AgCuAl2Te4 (space group I-4), +3% biaxial (100) strain at constant perpendicular cell length; CAM-B3LYP; calculated band gap 4.22 eV
SrPb4S5 (space group Immm); GW (G0W0 from HSE06); calculated band gap 1.57 eV
hexagonal diamond Si (space group P63/mmc), +1.5% shear strain between [1-100] and [0001]; HSE06; calculated band gap 0.94 eV; vs measured: unstrained Si (4-layer polytype, P63/mmc): band gap = 1.2 eV (optical transmission)
CuPd2In3 (space group P-3m1); HSE06; calculated band gap 0.00 eV
NaAgTl2S2Se2 (space group C2); mBJ; calculated band gap 0.89 eV
ScGaO3 (space group Pcca); HSE06; calculated band gap 5.38 eV
TaAg2Cu3 (space group P4mm), at 16 GPa; HSEsol+SOC; calculated band gap 0.00 eV
MoCu3 (space group P63/mmc); AM05; calculated band gap 0.00 eV